Calculated properties

Q: What does r²SCAN give for WC-type tantalum nitride (spin polarization neglected)?
A: The compression modulus is 361 GPa.
Experiment gives TaN (P-6m2) a bulk modulus of 369 GPa (powder, synchrotron XRD in a diamond anvil cell to 41 GPa).

Q: What does r²SCAN give for zirconium germanide (Zr5Ge3) (No. 193)?
A: The compression modulus is 129 GPa.

Q: What does r²SCAN give for calcium carbide (No. 2)?
A: The compression modulus is 73 GPa.
In the lab, CaC2 (CaC2-I, tetragonal, I4/mmm) shows a bulk modulus of 62 GPa (powder, in situ high-pressure XRD).

Q: What does r²SCAN give for Be18Ni2TiScSi4 (No. 140)?
A: The compression modulus is 135 GPa.

Task: estimate the r²SCAN result for intermetallic FeIr (No. 129).
Answer: compression modulus 244 GPa

Q: What does r²SCAN give for strontium copper oxide (SrCu2O3) (No. 141)?
A: The compression modulus is 110 GPa.

Q: What does r²SCAN give for intermetallic Co3Zn4 (No. 166)?
A: The compression modulus is 133 GPa.

Q: What does r²SCAN give for iron gallium silicide (Fe5Ga2Si) (No. 139)?
A: The compression modulus is 155 GPa.

Q: What does r²SCAN give for cobalt molybdenum nitride (Co3Mo8N12) (No. 162)?
A: The compression modulus is 300 GPa.

Q: What does r²SCAN give for marcasite-type nickel diselenide (No. 58)?
A: The compression modulus is 78 GPa.

Task: estimate the r²SCAN result for Mo2Ti3C3N2 (No. 166).
Answer: compression modulus 305 GPa

Task: estimate the r²SCAN result for intermetallic Co4NiPt3 (No. 139).
Answer: compression modulus 224 GPa

Task: estimate the r²SCAN result for vanadium manganese boride (VMn4B3) (No. 140).
Answer: compression modulus 211 GPa

Task: estimate the r²SCAN result for intermetallic ScFePt2 (No. 139).
Answer: compression modulus 176 GPa

Task: estimate the r²SCAN result for lanthanum cobalt nickel boride (La2Co3NiB4) (No. 21).
Answer: compression modulus 143 GPa

Task: estimate the r²SCAN result for LaCr2Fe2Al8 (Fmmm).
Answer: compression modulus 96 GPa

Task: estimate the r²SCAN result for V2CN (No. 194).
Answer: compression modulus 329 GPa

Task: estimate the r²SCAN result for BiCu3Fe4O12 (R-3).
Answer: compression modulus 203 GPa

Q: What does r²SCAN give for V3Ni2Ge (Fd-3m)?
A: The compression modulus is 189 GPa.

Task: estimate the r²SCAN result for Fr2HgO2 (I4/mmm).
Answer: compression modulus 24 GPa

Q: What does r²SCAN give for iron zinc germanide (Fe3Zn3Ge4) (No. 229)?
A: The compression modulus is 90 GPa.

Task: estimate the r²SCAN result for W3Nb6La2Te3O36 (No. 164).
Answer: compression modulus 95 GPa

Q: What does r²SCAN give for niobium germanide (Nb8Ge) (No. 69)?
A: The compression modulus is 175 GPa.

Task: estimate the r2SCAN+D4 result for Zr2SBr2 (No. 194).
Answer: compression modulus 44 GPa

Q: What does r²SCAN give for CrHf4C3P2 (No. 164)?
A: The compression modulus is 190 GPa.

Task: estimate the r2SCAN+U result for Ni2BO4 (No. 62).
Answer: compression modulus 191 GPa

Task: estimate the r²SCAN result for intermetallic Hf3Ti4Fe16In (No. 215).
Answer: compression modulus 147 GPa

Q: What does r²SCAN give for Ti4CN3 (R-3m)?
A: The compression modulus is 288 GPa.

Task: estimate the r²SCAN result for intermetallic TaNb7Mn16Sn8 (No. 216).
Answer: compression modulus 101 GPa

Q: What does r²SCAN give for Re6WC3N (No. 186)?
A: The compression modulus is 419 GPa.

Task: estimate the r2SCAN+U result for zinc iron molybdenum oxide (ZnFeMoO4) (No. 74).
Answer: compression modulus 172 GPa

Q: What does r2SCAN+U give for molybdenum pentoxide (No. 85)?
A: The compression modulus is 34 GPa.